Computed values

Li4NiFe3O8 (C2) by r2SCAN → average volume per atom 8.7 Å³/atom
TcNiLaBaO6 (#1) by r2SCAN+U → average volume per atom 12.7 Å³/atom
Na5CsO3 (#129) by PBE → average volume per atom 17.8 Å³/atom
PtGdSb (#186) by r2SCAN → average volume per atom 22.9 Å³/atom
MnRbP (#129) by PBE → average volume per atom 30.5 Å³/atom
SiO2 (P61) by PBE → average volume per atom 17.2 Å³/atom; vs experimental value: SiO2 (P3221): volume 12.58 Å³/atom (298 K, diffraction)
OsRbO3 (#187) by r2SCAN → average volume per atom 16.7 Å³/atom
Cu2SiTe3 (Cc) by r2SCAN → average volume per atom 26.0 Å³/atom
SrBa2TeO6 (#148) by r2SCAN → average volume per atom 15.9 Å³/atom
Ni6MnGe (#225) by r2SCAN+rVV10 → average volume per atom 11.0 Å³/atom
PdPbF6 (#148) by HSE06 → average volume per atom 16.3 Å³/atom
Au2Ac (#12), spin-unpolarized by r2SCAN → average volume per atom 27.0 Å³/atom
AuCu3-type YIn3 (Pm-3m) by r2SCAN → average volume per atom 24.6 Å³/atom; vs experimental value: volume 24.33 Å³/atom (diffraction)
BiCdSe2Br (Pnma) by r2SCAN+rVV10 → average volume per atom 27.1 Å³/atom; vs experimental value: volume 27.14 Å³/atom (293 K, diffraction)
Ru3MnP2 (#31) by LDA → average volume per atom 12.0 Å³/atom
MoO3 (#2), spin-unpolarized by r2SCAN+rVV10 → average volume per atom 13.5 Å³/atom; vs experimental value: MoO3 (Pnma): volume 12.69 Å³/atom (diffraction)
CrK2Se2 (#63) by PBE → average volume per atom 30.5 Å³/atom
Na2(OH)2·H2O (Cm) by r2SCAN+D3 → average volume per atom 8.5 Å³/atom
CoTlCl3 (#194) by r2SCAN+U → average volume per atom 24.8 Å³/atom
CrCl2 (C2/m) by r2SCAN+U+rVV10 → average volume per atom 22.7 Å³/atom; vs experimental value: CrCl2 (Pnnm): volume 23.00 Å³/atom (diffraction)
WFeMg2O6 (#146) by PBE → average volume per atom 10.8 Å³/atom
Li18Ge4O17 (I-4) by r2SCAN → average volume per atom 9.5 Å³/atom
ScTi2MnRu4 (I41/amd) by r2SCAN → average volume per atom 14.6 Å³/atom
K2Hg3S4 (Ibam) by r2SCAN → average volume per atom 26.9 Å³/atom
MnNa2H2O (#9) by HSE06 → average volume per atom 12.6 Å³/atom
NiCoAs (#216) by r2SCAN → average volume per atom 13.1 Å³/atom
Tc2LaCsO6 (#225) by r2SCAN+rVV10 → average volume per atom 12.8 Å³/atom
PbTi2N (#194) by r2SCAN → average volume per atom 15.2 Å³/atom
CrTlS2 (#164) by r2SCAN+rVV10 → average volume per atom 20.5 Å³/atom; vs experimental value: CrTlS2 (R3m): volume 19.80 Å³/atom (diffraction)
emplectite CuBiS2 by r2SCAN → average volume per atom 22.0 Å³/atom; vs experimental value: volume 21.85 Å³/atom (diffraction)
LuAsO3 (#160) by r2SCAN+rVV10 → average volume per atom 16.2 Å³/atom
IrCoBi2Se2 (#4) by r2SCAN+rVV10 → average volume per atom 20.0 Å³/atom